Computed values

- Mg4ReN4 (P-43m), -3% biaxial strain in the (001) plane: GGA-PBEsol total magnetic moment per atom 0.19 μB/atom
- SnGe (P63mc), -0.8% uniaxial strain along [11-20]: LDA (remark: without LO-TO splitting) highest optical phonon frequency at Γ 244 cm^-1
- Nb3Mo3AgAl (Pmm2): GGA-PBE density of electronic states g(E) within roughly 0.2 eV on either side of the Fermi level 1.086 states/eV per atom
- ordered TiSi₀.₆₂₅Ge₀.₃₇₅ (Pm): GGA-PBEsol lattice parameter a 8.385 Å, unit-cell edge length b 3.607 Å, c 8.696 Å, ρ 5.219 g/cc, ⟨d_NN⟩ 2.600 Å, angle β between the conventional lattice vectors a and c 116.3 deg
- SnHfPb₂O₆ (P4/mmm): GGA-PBEsol calculated direct band gap 2.438 eV
- GaSc₂N₃ (C2/m): LDA (remark: doubtful: it includes the strain energy of another functional's geometry) heat of formation -1.66 eV/atom
- TiO₂ (Pca2₁), at 10 GPa: Buckingham (force field) (remark: doubtful: this method may have relaxed the cell to another structure than the given one) mean atomic volume 9.0 Å3/atom; vs experiment: TiO2 (P42/mnm) at ambient pressure: volume = 10.38 Å³/atom (diffraction)
- Hf2Zr3O10 (I4/mmm): r²SCAN effective mass of electrons 0.84 m0